Simulation summary

According to a Pourbaix diagram (r2SCAN, with tabulated energies of ions and oxides), zinc silicate [I-42d, #122] (pH: 7) has a driving force to decompose in water at pH 7 and 1.23 V of 0.05 eV per atom, a share of its atoms other than O and H that dissolve or leave as gas at pH 7 and 1.23 V of 100 % and a volume of the solids with oxygen that it turns into at pH 7 and 1.23 V, over its own of 0.0.
According to a Pourbaix diagram (r2SCAN, with tabulated energies of ions and oxides), Ca2BiO2(AsO4) [Cmc21] (pH: 7) has a driving force to decompose in water at pH 7 and 1.23 V of 0.13 eV per atom, a share of its atoms other than O and H that dissolve or leave as gas at pH 7 and 1.23 V of 50 % and a volume of the solids with oxygen that it turns into at pH 7 and 1.23 V, over its own of 0.5.